Calculated properties

- CaMgZn4Al4Ge4 (P-3m1): r²SCAN incompressibility 64 GPa
- hexagonal BaO (barium monoxide) (P63/mmc, #194): r²SCAN incompressibility 61 GPa [measured: BaO (Fm-3m): bulk modulus = 72 GPa (adiabatic)]
- monoclinic CdZnGa3As3S2 (Cm, #8): r²SCAN incompressibility 70 GPa
- monoclinic CuPt2RhO6 (C2/m, #12): r2SCAN+U incompressibility 95 GPa
- hexagonal Zr4AlC3 (P63/mmc, #194): r2SCAN+rVV10 incompressibility 166 GPa
- orthorhombic GaAlO3 (Pna21, #33): r²SCAN incompressibility 210 GPa
- tetragonal La2YGa3Al2O12 (I41/acd, #142): r²SCAN incompressibility 169 GPa
- monoclinic ErCl3 (erbium(III) chloride) (C2/m, #12): r2SCAN+rVV10 incompressibility 12 GPa
- trigonal Mg3Ta3Nb3O11 (P3m1, #156): r²SCAN incompressibility 200 GPa
- rhombohedral WB2 (tungsten diboride) (R-3m, #166): r²SCAN incompressibility 337 GPa [measured: WB2 (P63/mmc): bulk modulus = 349 GPa (powder, ultrasonic)]
- tetragonal Al2MoO6 (P42/mnm, #136): r2SCAN+U incompressibility 235 GPa
- cubic HgPo (mercury polonide) (Fm-3m, #225): r2SCAN+rVV10 incompressibility 54 GPa
- cubic Mg3ZnS4 (P-43m, #215): r²SCAN incompressibility 64 GPa
- orthorhombic In4Te2S (Pnnm, #58): r2SCAN+rVV10 incompressibility 34 GPa
- tetragonal ZnCoS2 (P-4m2, #115): PBEsol incompressibility 78 GPa
- monoclinic Sr4La4Al6HfWO24 (C2/m, #12): r²SCAN incompressibility 189 GPa
- tetragonal LaAlO (P4/nmm, #129): r²SCAN incompressibility 64 GPa
- tetragonal In2AsP (I-42d, #122): r2SCAN+rVV10 incompressibility 65 GPa
- hexagonal BaNb3O6 (P-62m, #189): r²SCAN incompressibility 124 GPa
- monoclinic ScBO3 (scandium borate) (C2/c, #15): r²SCAN incompressibility 197 GPa [measured: ScBO3 (R-3c): bulk modulus = 166 GPa (synchrotron powder XRD in a diamond anvil cell at room temperature)]
- monoclinic K2GeH2 (P21/m, #11): r²SCAN incompressibility 16 GPa
- orthorhombic HfTiGe4 (F222, #22): r²SCAN incompressibility 121 GPa
- rhombohedral Bi2SeS2 (R3m, #160): r²SCAN incompressibility 24 GPa
- hexagonal Be2B3N7 (P-62m, #189): r2SCAN+rVV10 incompressibility 128 GPa
- orthorhombic Ca2HgSb2 (Cmc21, #36): r2SCAN+rVV10 incompressibility 41 GPa
- orthorhombic LaRu2IrB2 (Cmmm, #65): r²SCAN incompressibility 232 GPa
- BeSiN2 (Pmc21): r²SCAN incompressibility 242 GPa
- trigonal Cu3Ga3Al (P-3m1, #164): r²SCAN incompressibility 103 GPa
- ζ-vanadium(V) oxide: r2SCAN+U incompressibility 64 GPa [measured: V2O5 (Pmmn): bulk modulus = 50 GPa]
- Cd2Se3S (P21): r2SCAN+rVV10 incompressibility 63 GPa
- rock-salt LaTe (Fm-3m): PBEsol incompressibility 62 GPa [measured: bulk modulus = 60.6 GPa]
- orthorhombic MgHfSb2O8 (Immm, #71): r²SCAN incompressibility 188 GPa